DFT results

With r²SCAN, we obtain for KCuMoS4 in P4/nbm a volume of 26.1 Å³ per atom.
Experimentally, Co2P (Pnma) has a volume of 10.92 Å³/atom (diffraction). With GGA-PBE, we obtain for Fe2P-type Co2P a volume of 10.7 Å³ per atom.
Calculations on CsNaSnSeS in Pnma with r²SCAN+rVV10 yield a volume of 32.5 Å³ per atom.
In experiments on AgCuS (Pmc21), the volume is 17.58 Å³/atom (13 K, diffraction). With r²SCAN, we obtain for AgCuS in P21/m a volume of 16.6 Å³ per atom.